First-principles data

Formula; Space group; Method; Volume per atom [Å³/atom]; experimental value
In2Ge2O7; Fd-3m; PET-MAD-S 1.6 (machine-learned potential); 10; In2Ge2O7 (C2/m): volume 12.54 Å³/atom (diffraction)